Computed values

With PET-MAD-S 1.6 (machine-learned potential), we obtain for Au2 Bi1 Sn1 [Pmma] an energy relative to the Pmmn order of 19.97 meV/atom.
With DFT-HSE06, we obtain for SrCd2Sn2 [P21/m] a formation energy of -0.4 eV per atom.
Calculations on Al7 As2 P1 Sb4 [R3m] (under 4 GPa pressure) with GW (G0W0 from PBEsol) yield a theoretical band gap of 1.1 eV.
With DFT-r2SCAN, we obtain for D022 VPt<sub>3</sub> [I4/mmm] a volume of 15 Å³ per atom. Experimentally, it has a volume of 14.58 Å³/atom (diffraction).